{"formula": "AlV3O9", "sg": "C2/c", "xc": "DD-r2SCANH", "bandgap difference (lowest direct − fundamental, DD-r2SCANH) [eV]": 0.00}
{"formula": "hexagonal InDyO3", "xc": "GW (G₀W₀@r2SCAN)", "remark": "4f levels left out", "calculated energy gap [eV]": 4.0}
{"formula": "Ca4Ir8P7", "sg": "P21/m", "xc": "r²SCAN", "ΔE_f [eV atom⁻¹]": -1.0}
{"formula": "Co2VAl", "sg": "Fm-3m", "xc": "r²SCAN", "ΔE_f [eV atom⁻¹]": -0.4}
{"formula": "CrSc15C8", "sg": "P3m1", "xc": "r²SCAN", "largest atomic magnetic moment [μ_B]": 2.74, "net magnetization [T]": 0.11, "absolute spin polarisation at the Fermi level [%]": 24, "lowest energy among non-FM spin configurations, referenced to FM [meV per magnetic atom]": 64}
{"formula": "Sn13Fe2", "sg": "P-1", "xc": "r²SCAN", "ΔE_f [eV atom⁻¹]": 0.2}
{"formula": "Ag24SeS7F8", "sg": "R3", "xc": "r²SCAN", "density ρ [g/cm3]": 7.04, "decomposition energy (negative if stable) [meV/atom]": -2, "atomization energy per atom [eV atom⁻¹]": 3.04}
{"formula": "TcAl15C8", "sg": "P3m1", "xc": "r²SCAN", "remark": "the magnetic order is undecided", "largest atomic magnetic moment [μ_B]": 0.48, "net magnetization [T]": 0.03, "absolute spin polarisation at the Fermi level [%]": 17, "lowest energy among non-FM spin configurations, referenced to FM [meV per magnetic atom]": 2}
{"formula": "Sc3Ge2", "sg": "P4/mbm", "case": "B interstitial", "xc": "r²SCAN", "V(host + one B atom) − V(host) [Å³]": 7.1, "total magnetic moment of the cell with one extra B atom relative to the pristine cell [μ_B]": 0.46}
{"formula": "PtSc2", "sg": "Pnma", "xc": "r²SCAN", "bulk elastic modulus [GPa]": 97}
{"formula": "Zr2As3Se", "sg": "P4mm", "xc": "r2SCAN+rVV10", "V/N [Å^3/atom]": 19}
{"formula": "AgZn3InS5", "sg": "P21", "xc": "r²SCAN", "density ρ [g/cm3]": 4.48, "decomposition energy (negative if stable) [meV/atom]": 17, "atomization energy per atom [eV atom⁻¹]": 3.25}
{"formula": "CoLuB4", "sg": "Pbam", "xc": "r²SCAN", "net magnetic moment μ [μ_B/atom]": 0.0}
{"formula": "ScAsTe", "sg": "Pnma", "xc": "HSE", "calculated direct gap E_g^dir [eV]": 0.66, "bandgap calculated with spin–orbit coupling (SOC) [eV]": 0.50}
{"formula": "Cu2CdGeSeS3", "sg": "Cm", "case": "interstitial Pd", "xc": "r2SCAN, against HSE06's band edges", "donor ionisation energy (E_C − E_D) [eV]": 1.25, "energy separation between the deepest defect level and the nearest band edge [eV]": 0.16}
{"formula": "Ti3GaN2", "sg": "P6_3/mmc", "case": "(10-10) face, slab: large", "xc": "RPBE", "RPBE adsorption energy of O [eV]": -1.711}
{"formula": "Lu2Si2O7", "sg": "P43212", "xc": "r²SCAN", "bulk elastic modulus [GPa]": 171}
{"formula": "GaMgAgSe3", "sg": "Cm", "xc": "r²SCAN", "net magnetic moment μ [μ_B/atom]": 0.0}
{"formula": "PdNa3As3", "sg": "Pnma", "xc": "r²SCAN", "bulk elastic modulus [GPa]": 30}
{"formula": "Sc4SeS2", "sg": "R-3m", "xc": "r²SCAN", "ΔE_f [eV atom⁻¹]": -1.7}
{"formula": "Zr3Pd4", "sg": "R-3", "case": "(01-12) surface", "xc": "r2SCAN+rVV10", "specific surface energy [J/m²]": 2.0}
{"formula": "A15 Nb3Ga", "sg": "Pm-3n", "case": "compare: mixture", "experimental value": "volume 17.21 Å³/atom (diffraction)", "xc": "RPBE", "V_0 (RPBE) [Å^3/atom]": 17.71, "formation energy computed using the RPBE functional [eV atom⁻¹]": -0.178}
{"formula": "Al2ZnGeN4", "sg": "I-42m", "case": "Li interstitial", "xc": "a hydrogen-like model (on r2SCAN's band mass)", "remark": "a hydrogen-like estimate", "donor ionisation energy (E_C − E_D) [eV]": 0.05, "energy separation between the deepest defect level and the nearest band edge [eV]": 0.05}
{"formula": "NbSe3", "sg": "P21/m", "experimental value": "NbSe3 (monoclinic, Pm): density 6.406 g/cm³", "xc": "r2SCAN+rVV10", "density ρ [g/cm3]": 6.30, "decomposition energy (negative if stable) [meV/atom]": -23, "atomization energy per atom [eV atom⁻¹]": 4.52, "DOS at E_F [per eV per atom]": 0.17}
{"formula": "ZnSb2O4", "sg": "P4_2/mbc", "xc": "r²SCAN", "surface V_O formation energy [eV]": 3.46}
{"formula": "GaY3N", "sg": "Pm-3m", "case": "(100) face", "xc": "r2SCAN+rVV10", "specific surface energy [J/m²]": 1.3}
{"formula": "NaHoGeO4", "sg": "Pnma", "xc": "r²SCAN", "ΔE_f [eV atom⁻¹]": -2.7}
{"formula": "HoPr3O6", "sg": "R-3", "case": "(21-31) face", "xc": "r²SCAN", "specific surface energy [J/m²]": 1.2}
{"formula": "PdTi5", "sg": "Cmmm", "xc": "r2SCAN+rVV10", "G [GPa]": 46, "modulus of elasticity [GPa]": 124}
{"formula": "Ti2ScN", "sg": "Cmmm", "xc": "r²SCAN", "G [GPa]": 74, "modulus of elasticity [GPa]": 187}
{"formula": "Zn4TeSe3", "sg": "I-42m", "xc": "r²SCAN", "calculated energy gap [eV]": 1.7}
{"formula": "ZnBeSi2P4", "sg": "C2", "xc": "r²SCAN", "calculated energy gap [eV]": 1.5}